First-principles data

PBEsol predicts that Ba2CoSi (R3m, #160) has a B_0 of 20 GPa. MACE-MPA-0 (machine-learned potential) predicts that CsTiO6Br (P312) has a B_0 of 35 GPa. PBEsol gives SrCa2NSb (P4/mmm, #123) a B_0 of 58 GPa. PBEsol gives TiRu3B (Pm-3m, #221) a B_0 of 264 GPa. PBEsol predicts that BaSrCa2S4 (Cmmm, #65) has a B_0 of 54 GPa. SevenNet-l3i5 (machine-learned potential) gives TaV3N4 (Cmm2, #35) a B_0 of 298 GPa. PET-OMAD-S (machine-learned potential) predicts that ScIrSn (F-43m, #216) has a B_0 of 121 GPa. PET-OMAD-S (machine-learned potential) predicts that Al2Ga3N5 (Imm2) has a B_0 of 186 GPa. PBEsol gives BaSrCa2Zn (P4/mmm) a B_0 of 18 GPa. PBEsol gives Y2Co4AlGa3 (Amm2, #38) a B_0 of 124 GPa. In experiments on KTaO3 (Pm-3m), the bulk modulus is 230 GPa. r2SCAN predicts that KTaO3 (R-3, #148) has a B_0 of 84 GPa. SevenNet-0 (machine-learned potential) predicts that RbFeSe2 (I-4m2, #119) (remark: not the ground state) has a B_0 of 25 GPa. PBEsol predicts that Ca2RuPt3 (R-3m, #166) has a B_0 of 154 GPa. PET-MAD-S 1.6 (machine-learned potential) gives CdBe4Te5 (I-4m2, #119) a B_0 of 51 GPa. PET-OMat-S (machine-learned potential) gives HfTiAsP (P6_3mc, #186) a B_0 of 130 GPa. PBEsol predicts that Sc2SeP (P63/mmc) has a B_0 of 98 GPa. SevenNet-0+D3(BJ) (machine-learned potential) predicts that SrTiF5 (C2/c, #15) has a B_0 of 58 GPa. Experiment gives VPd3 (I4/mmm) a bulk modulus of 180.3 GPa (ultrasonic sound velocities at 10 MHz). HSE06 gives L12 VPd3 (remark: not the ground state; doubtful) a B_0 of 163 GPa. PBEsol gives Ti2AuC (R3m, #160) a B_0 of 172 GPa. PBEsol gives Li3PSe4 (P-43m, #215) a B_0 of 9 GPa. HSE06 predicts that AlW2Mo5 (I4/mmm, #139) has a B_0 of 266 GPa. HISS gives Ti3Mo2WGe2Si (Amm2, #38) a B_0 of 208 GPa. BEEF-vdW predicts that KGeSb (P3m1, #156) has a B_0 of 24 GPa. SevenNet-l3i5 (machine-learned potential) predicts that CuHg2ScSe4 (I-4, #82) has a B_0 of 45 GPa.